formula, symmetry, system, method, remark, mean atomic volume [Å³/atom], measured
AgGaGeSe4, I-4, under uniaxial strain of +2.4% in the [100] direction, WC, -, 24.6, -
ordered In0.75Ga0.25Se, R3m, -, PET-OMAD-S+D3(BJ) (machine-learned potential), -, 26.2, -
Ta3Au, Cmmm, -, PET-OMat-S (machine-learned potential), -, 18.0, Ta3Au (Pm-3n): volume = 17.78 Å³/atom (diffraction)
ScRhPdCu, Pmmm, -, PET-OMat-S (machine-learned potential), -, 15.0, -
CdZnSe2, R3m, +2% biaxial strain in the (0001) plane, r²SCAN, -, 26.4, -
V4PdSi5, P4/mmm, -, r²SCAN, -, 13.0, -
Ag3As11, Cm, (001) plane strained biaxially by -2%, r²SCAN, -, 24.4, -
Cd3Se2Te, Imm2, -, SevenNet-0 (machine-learned potential), -, 32.0, -
PbSe2, Pa-3, (111) plane strained biaxially by +1.2%, SevenNet-0 (machine-learned potential), -, 32.5, -
MoW2N6, C222, 0.5 GPa, r2SCAN+D3(BJ), -, 20.4, -
KAcTe2, P6_3/mmc, -, PBEsol, -, 40.2, -
GaAsS4, I-4, -, LDA, doubtful: it relaxed to a cell whose proportions differ from the given one's by over 8%, 21.7, -